Simulation summary

1. zircon-type YAsO4 (space group I41/amd): DFT-LDA atomic volume 12.6 Å³/atom [observed: volume 12.40 Å³/atom (diffraction)]
2. Ge$_{2}$SnTiO$_{6}$ (space group P4/mmm): SevenNet-0 (machine-learned potential) atomic volume 12.5 Å³/atom
3. TaWMo (space group Fmm2): DFT-LDA atomic volume 15.8 Å³/atom
4. T1-phase NbNaO$_{3}$: DFT (PBEsol) atomic volume 11.8 Å³/atom [observed: NbNaO3 (Pbcm): volume 11.88 Å³/atom (diffraction)]
5. Mo$_{2}$NbTaC$_{2}$ (space group P3m1), P3m1 order with 20% unlike pairs: DFT-LDA atomic volume 12.8 Å³/atom
6. NiAs-type CrTe: SevenNet-l3i5 (machine-learned potential) atomic volume 23.3 Å³/atom [observed: volume 21.31 Å³/atom (diffraction)]
7. LiSbS2 (space group R-3m), +1% uniaxial strain along [11-20]: PET-OMat-S+D3(BJ) (machine-learned potential) atomic volume 19.5 Å³/atom
8. RuCoNiSi6 (space group P3m1), +0.75% biaxial strain in the (0001) plane: DFT-LDA atomic volume 13.2 Å³/atom